Computed values

| Formula | Symmetry | Theory | Atomic volume [Å^3/atom] | observed |
|---|---|---|---|---|
| Nb3WTe2S6 | Imm2 | rev-vdW-DF2 | 21 | - |
| VNi5Cu2 intermetallic | I4/mmm, #139 | DFT-r2SCAN | 11 | - |
| Tb2TeS2 | Immm, #71 | DFT-HSE06 | 31 | - |
| Rb2Te2 (rubidium telluride) | P-62m, #189 | r2SCAN+rVV10 | 47 | - |
| spinel LiFeCr4O8 | - | r2SCAN+U | 10 | - |
| Ba6HfO8 (barium hafnium oxide) | Fm-3m, #225 | PBE0 | 21 | - |
| YGe3 (yttrium germanide) | Cmcm, #63 | r2SCAN+rVV10 | 20 | - |
| Y6As5 | C2/m | DFT-r2SCAN | 26 | - |
| Zr6BN4 | C2/m, #12 | DFT-r2SCAN | 14 | - |
| Hf2VAl3 intermetallic | P6_3/mmc, #194 | DFT-r2SCAN | 17 | - |
| Ag2GeS3 | Cc, #9 | DFT-r2SCAN | 22 | Ag2GeS3 (Cmc21): volume = 22.06 Å³/atom (diffraction) |
| RbAu3In4 intermetallic | P4/mmm, #123 | DFT-r2SCAN | 26 | - |
| Y2Ni2In intermetallic | P4/mbm, #127 | DFT-r2SCAN | 20 | - |
| CsCl-type LiHg | - | DFT-r2SCAN | 18 | volume = 17.76 Å³/atom (diffraction) |
| Sr5Bi3O12 (strontium bismuth oxide) | P-1, #2 | DFT-r2SCAN | 15 | - |
| Ti3W13 intermetallic | Amm2, #38 | DFT-r2SCAN | 16 | - |
| Zn4BeS5 (zinc beryllium sulfide) | I-4, #82 | DFT-r2SCAN | 18 | - |
| FeSiB | C2/m, #12 | DFT-r2SCAN | 10 | - |
| Hf3Sn intermetallic | Cmcm, #63 | DFT-r2SCAN | 21 | - |
| Cu2ZnSiSe4 | Pmn21 | DFT-HSE06 | 22 | - |
| ZrNiAl-type LaPdSn | - | r2SCAN+rVV10 | 24 | - |
| Cr3Rh7 intermetallic | Amm2, #38 | DFT-r2SCAN | 14 | - |
| ferberite (FeWO4) | P2/c | r2SCAN+U | 11 | volume = 11.26 Å³/atom (diffraction) |
| RuRh2 intermetallic | I4/mmm, #139 | DFT-r2SCAN | 14 | - |